Calculated properties

r2SCAN meta-GGA gives TaNbN2 in Pm a cell parameter a of 5.221 Å, a b-axis length of 2.912 Å, a unit cell dimension c of 9.042 Å, a density ρ of 10.94 g/cc, a mean NN distance of 2.078 Å and an interaxial angle β in the conventional cell of 90.00 deg. r2SCAN meta-GGA predicts that NbW3C2N2 in Pmm2 (+2% biaxial strain in the (001) plane) has a cell parameter a of 2.986 Å, a b-axis length of 5.800 Å, a unit cell dimension c of 5.003 Å, a density ρ of 13.35 g/cc, a mean NN distance of 2.197 Å and a shortest bond length from C to its first coordination sphere of 2.158 Å. DFT (PBEsol) gives CdAs2O6 in P-31m a cell parameter a of 4.880 Å, a unit cell dimension c of 4.889 Å, a density ρ of 5.900 g/cc, a mean NN distance of 1.902 Å, a shortest bond length from O to its first coordination sphere of 1.851 Å and a first-shell O bond distance (max.) of 1.851 Å. Experiment gives CdAs2O6 (P-31m) a = 4.827, c = 4.866 Å (293 K, diffraction). DFT (PBEsol) gives hexagonal CoCuAl6 in P-6m2 (pressure: 2.5 GPa) a cell parameter a of 4.192 Å, a unit cell dimension c of 7.449 Å, a density ρ of 4.166 g/cc, a mean NN distance of 2.417 Å and an average Co-site bond length (5 nearest neighbors) of 2.407 Å. DFT (PBEsol) predicts that In2AlGaO6 in P-6m2 has a cell parameter a of 3.293 Å, a unit cell dimension c of 11.98 Å, a density ρ of 6.230 g/cc and a mean NN distance of 1.964 Å. DFT (PBE) predicts that tetragonal HfZrGe2O8 in I-4 ((001) plane strained biaxially by +2%) has a cell parameter a of 4.999 Å, a unit cell dimension c of 10.47 Å, a density ρ of 6.894 g/cc, a mean NN distance of 1.873 Å, a shortest bond length from Hf to its first coordination sphere of 2.175 Å and a first-shell Hf bond distance (max.) of 2.262 Å. DFT (PBE) gives hexagonal Li8CoO6 in P6_3cm (-1% axial strain in the [0001] direction) a cell parameter a of 5.501 Å, a unit cell dimension c of 10.79 Å, a density ρ of 2.471 g/cc, a mean NN distance of 1.900 Å, a shortest bond length from O to its first coordination sphere of 1.750 Å and a first-shell O bond distance (max.) of 2.168 Å. DFT (PBE) gives Mg2MnB6 in C2/m a cell parameter a of 8.579 Å, a b-axis length of 3.032 Å, a unit cell dimension c of 6.215 Å, a density ρ of 3.474 g/cc, a mean NN distance of 1.957 Å and an interaxial angle β in the conventional cell of 95.21 deg.